At the strained cells' stresses (r2SCAN) level, RbGe3As3 (Pnma) shows a longitudinal modulus, as AMSET was given it of 31 GPa.
At the hybrid DFT (HSE06) level, baddeleyite-type NbON (P21/c) shows a calculated least direct gap of 2.86 eV. Experiment gives NbON (P21/c) a band gap of 2.1 eV (film).
According to DFT (r2SCAN), a (118)-oriented BaCdBi2 surface (I4/mmm, no. 139) has a surface energy of 0.5 J/m2.
At the linear response in r2SCAN level, Zr3AlN (Cmcm, no. 63) shows an electron-phonon coupling λ of 0.38.
At the DFT (r2SCAN) level, a (130)-oriented YAlC surface (Cmcm, no. 63) shows a surface energy of 1.4 J/m2.
According to DFT (r2SCAN), LiThIr4 (F-43m, no. 216) has a density of 15.91 g/cm³, an energy above competing phases of -13 meV/atom, a cohesive energy of 6.57 eV/atom and a states at Fermi level of 1.14 per eV per atom.
At the r2SCAN+rVV10 level, NbMo5 (Cmmm, no. 65) shows a volume of 16 Å³/atom.
At the hybrid DFT (HSE06) level, Y4Zr3O12 (P-1, no. 2) shows a calculated band gap of 5.9 eV.